Calculated properties

- Hf₂Zr₃O₁₀ (space group I4/mmm), +1% biaxial strain in the (001) plane: GGA-PBE lattice constant a 3.642 Å, lattice constant c 25.41 Å, density 7.790 g/cm³, mean distance to the nearest neighbour 2.217 Å, shortest distance from Zr to its first shell of neighbours 2.224 Å, longest distance from Zr to its first shell of neighbours 2.226 Å
- Ba2TaRuO6 (space group P4/mmm): r²SCAN volume 13 Å³/atom
- BiSbTe₃, isolated sheet, +3% biaxial strain in its plane: GGA-PBEsol mean distance to the nearest neighbour 3.048 Å, height between the outermost atoms 7.230 Å, shortest distance from Bi to its first shell of neighbours 3.072 Å, longest distance from Bi to its first shell of neighbours 3.228 Å
- Cd₂SeTe (space group P3̄m1): GGA-PBEsol volume 25 Å³/atom
- TiV₂WN₄ (space group Pmm2), -0.8% biaxial strain in the (001) plane: GGA-PBE density of states within about 0.2 eV of the Fermi level 0.155 states/eV per atom, energy relative to the unstrained cell 3.097 meV/atom, mean in-plane stress, positive in tension -6.407 GPa
- K₂NaCl₃ (space group I4/mmm), -1% biaxial strain in the (001) plane: WC hole mass (harmonic mean over directions) 1.856 m_e
- CsCl-type MnHg (space group Pm-3m): AM05+SOC density of states within about 0.4 eV of the Fermi level 0.607 states/eV per atom, largest spin moment on one atom 3.798 μB; vs lab value: ordered moment = 3.7 μB (powder, for Mn, neutron diffraction)
- Ta₂CS (space group R3̄m), -3.6% biaxial strain in the (10-10) plane, other dimensions held: GGA-PBE density of states within about 0.2 eV of the Fermi level 0.309 states/eV per atom, mean Fermi velocity 6.200 10⁵ m/s
- SnSi₂ (space group Cm): PET-MAD-S 1.6 (machine-learned potential) shear modulus (Hill average) 37.32 GPa, Young's modulus (Hill average) 94.18 GPa
- La₂SbBi (space group R3̄m): GGA-PBEsol density of states within about 0.2 eV of the Fermi level 0.161 states/eV per atom, mean Fermi velocity 5.115 10⁵ m/s
- Pt7NiGe4Si4 (space group Pm): GGA-PBE lattice constant a 5.682 Å, lattice constant b 3.641 Å, lattice constant c 12.20 Å, density 12.02 g/cm³, mean distance to the nearest neighbour 2.442 Å, β of the conventional cell 90.03 °
- Pt₂AgIn (space group P4/mmm): GGA-PBEsol lowest optical phonon at the zone centre (negative if imaginary) 95.39 cm⁻¹
- Be₃ZnO₄ (space group I4̄2m), +0.5% biaxial strain in the (001) plane: GGA-PBEsol strain normal to the (001) plane -0.579 %
- TaNbAl₆ (space group C2/m), +1.2% biaxial strain in the (001) plane: GGA-PBEsol lattice constant a 9.466 Å, lattice constant b 11.61 Å, lattice constant c 7.624 Å, density 5.691 g/cm³, mean distance to the nearest neighbour 2.714 Å, shortest distance from Al to its first shell of neighbours 2.712 Å
- LaZn₂Pt₃ (space group Cmmm), +0.8% uniaxial strain along [010]: GGA-PBE volume 19 Å³/atom
- Sn₄Se₅S₃ (space group Cm), -1% biaxial strain in the (010) plane: GGA-PBEsol (remark: doubtful: the gap is so narrow that the bands may be inverted) hole mass (harmonic mean over directions) 0.616 m_e
- ZrTa (space group Cmmm): DFT-LDA density of states within about 0.2 eV of the Fermi level 1.606 states/eV per atom, mean Fermi velocity 4.439 10⁵ m/s
- RbKRe₄As₄ (space group C2/m), +1% biaxial strain in the (010) plane: DFT-LDA longest distance from Re to its first shell of neighbours 2.825 Å
- 4H-SiC, -1% biaxial strain in the (11-20) plane: GW (G0W0@PBEsol) theoretical band gap 3.0 eV; vs lab value: unstrained SiC (4H, P63mc): band gap = 3.26 eV (indirect)
- In₂NP (space group Pmc2₁), +2% uniaxial strain along [100]: GGA-PBEsol energy relative to the unstrained cell 2.708 meV/atom, uniaxial stress, positive in tension 2.161 GPa
- ScInN2 (space group R3m): GGA-PBE lowest optical phonon at the zone centre (negative if imaginary) 108.5 cm⁻¹
- Ge3N4 (space group P31c), -1% biaxial strain in the (10-10) plane: GGA-PBEsol volume 12 Å³/atom
- PbZrBr₆, isolated sheet, -1.5% biaxial strain in its plane: r²SCAN energy relative to the unstrained cell 1.689 meV/atom, mean in-plane stress, positive in tension -0.281 N/m
- W₅GeSi₉ (space group Fmm2), -3% biaxial strain in the (001) plane, other dimensions held: MACE-MPA-0 (machine-learned potential) energy relative to the unstrained cell 59.07 meV/atom, mean in-plane stress, positive in tension -24.46 GPa
- Ge2SSe3 (space group C2), +2% biaxial strain in the (100) plane: GW (G0W0@PBE) theoretical band gap 2.8 eV
- orthorhombic ZnGeN₂, +3% shear strain between [001] and [010]: PBE+D3(BJ) hole mass (harmonic mean over directions) 0.449 m_e, energy relative to the unstrained cell 2.667 meV/atom, shear stress 2.549 GPa
- AgAu₂Sn (space group F4̄3m): r²SCAN density of states within about 0.2 eV of the Fermi level 0.264 states/eV per atom, mean Fermi velocity 9.894 10⁵ m/s
- K₂YAgBr₆ (space group Fm3̄m): PW91 (remark: doubtful: it includes the strain energy of another functional's geometry) energy of formation -1.6 eV/atom
- BaCoSnTe4 (space group I-4): MS2 largest spin moment on one atom 2.319 μB
- SnO₂ (space group P4₂/mnm), on the lattice of PbO2: GGA-PBE shear modulus (Hill average) 53.52 GPa, Young's modulus (Hill average) 123.4 GPa, elastic constant C11 89.23 GPa, elastic constant C12 15.36 GPa, elastic constant C13 49.96 GPa, elastic constant C33 187.5 GPa; vs lab value: unstrained SnO2 (rutile, P42/mnm): shear modulus = 101.67 GPa (298 K, Hill average from single-crystal constants, ultrasonic pulse)
- RhCuAl₄ (space group P4/mmm), at 12 GPa: GGA-PBEsol volume 15 Å³/atom
- anatase-type ZrO2 (space group I41/amd): DFT-LDA theoretical smallest direct gap 4.067 eV; vs lab value: ZrO2 (monoclinic, P21/c): smallest direct gap = 5.3 eV (electron energy loss spectroscopy)